Within LDA, tetragonal lithium cyanamide (space group I4/mmm) (+1.8% [100]/[001] shear strain) is found to have an E(ε) − E(0) of 0.040 meV atom⁻¹ and a τ_shear of 0.078 GPa. cubic BAs (space group F-43m) (-0.8% biaxial strain in the (111) plane) was studied in optB88-vdW, where its reciprocal of the direction-averaged inverse hole effective mass equals 0.240 mₑ, its E(ε) − E(0) equals 1.962 meV atom⁻¹ and its average of the two in-plane principal stresses (tension taken as positive) equals -2.849 GPa. Within WC, antifluorite beryllium carbide (+0.8% equibiaxial strain in (001)) is found to have a calculated lowest direct bandgap of 3.997 eV. wurtzite AlN (space group P63mc) (+1.2% biaxial strain in the (0001) plane) was studied in PBEsol, where its cell length a equals 3.158 angstrom, its lattice constant c equals 4.957 angstrom, its mass density equals 3.179 g/cm^3, its average nearest-neighbor distance equals 1.910 angstrom, its minimum first-shell distance around Al equals 1.910 angstrom and its largest Al–ligand distance in the first coordination shell equals 1.912 angstrom. When AlN (hexagonal, P63mc) is measured, a = 3.111, c = 4.974 Å (ceramic, after sintering at 4.95 GPa and 1700 C, X-ray diffraction). When unstrained AlN (hexagonal, P63mc) is measured, the density is 3.26 g/cm³ (theoretical). 2H-AlAuO2 (space group P63/mmc) was studied in HSE06, where its calculated lowest direct bandgap equals 2.702 eV. B2 rhodium aluminide was studied in PET-OMAD-S (machine-learned potential), where its arithmetic mean of the Voigt and Reuss shear moduli equals 99.11 GPa, its VRH-averaged elastic modulus E equals 253.3 GPa, its single-crystal elastic constant C11 equals 299.4 GPa, its single-crystal elastic constant C12 equals 135.8 GPa, its single-crystal elastic constant C44 equals 112.7 GPa and its maximum phonon frequency at Γ (simulation cell) equals 328.7 cm-1. cubic Y₃PbC (yttrium lead carbide) (space group Pm-3m) was studied in PBEsol, where its mass density equals 7.048 g/cm^3, its average nearest-neighbor distance equals 2.629 angstrom, its cell length a equals 4.856 angstrom and its mean bond length between the Y site and its 2 nearest neighbours equals 2.428 angstrom. half-Heusler HfPtGe (space group F-43m) was studied in PBEsol, where its mass density equals 13.06 g/cm^3, its average nearest-neighbor distance equals 2.641 angstrom, its cell length a equals 6.100 angstrom and its mean bond length between the Hf site and its 4 nearest neighbours equals 2.641 angstrom. BGaP2 (space group R3m) was studied in LDA (remark: doubtful: it includes the strain energy of another functional's geometry), where its heat of formation equals -0.14 eV per atom. rock-salt CaS (space group Fm-3m) (at 4 GPa) was studied in LDA, where its reciprocal of the direction-averaged inverse hole effective mass equals 0.429 mₑ. Within PBEsol, tetragonal zirconium titanate (space group I4₁/amd) is found to have a heat of formation of -3.27 eV per atom. In the lab, ZrTiO4 (alloy, Pbcn) shows a formation enthalpy of -2024 kJ/mol (298 K, oxide-melt solution calorimetry). trigonal WSiN₂ (space group P3m1) was studied in PET-OMAD-S (machine-learned potential), where its volume per atom equals 10.4 Å³ per atom.